Calculated properties

| compound | symmetry | theory | a [angstrom] | lattice parameter b [angstrom] | unit cell dimension c [angstrom] | experiment |
|---|---|---|---|---|---|---|
| M'-LuTaO4 | P2/c | PBEsol | 5.047 | 5.379 | 5.221 | a = 5.237, b = 5.424, c = 5.058 Å (M'-type fergusonite, P2/a, ceramic, P2/a setting, powder XRD, on the paper's own axes) |
| In<sub>2</sub>AlBSb<sub>4</sub> | Pmm2, no. 25 | r2SCAN | 4.296 | 8.636 | 6.247 | - |